Within an estimate of Ce³⁺'s light (PBEsol ΔSCF and a learned potential's force constants, scaled to measurement), Li4La2BeSiO8 [P-42m] is found to have an estimated Ce³⁺ 5d–4f photoluminescence (PL) energy of 2.75 eV.
Within an estimate of Ce³⁺'s light (r²SCAN+U ΔSCF and a learned potential's force constants, scaled to measurement), LiSr2Mg2AlN4 [P1] is found to have an estimated Ce³⁺ 5d–4f photoluminescence (PL) energy of 1.47 eV.
RbGdZnSe3 [Cmcm, No. 63] was studied in an estimate of Ce³⁺'s light (r²SCAN+U ΔSCF and a learned potential's force constants, scaled to measurement), where its estimated Ce³⁺ 5d–4f photoluminescence (PL) energy equals 2.48 eV.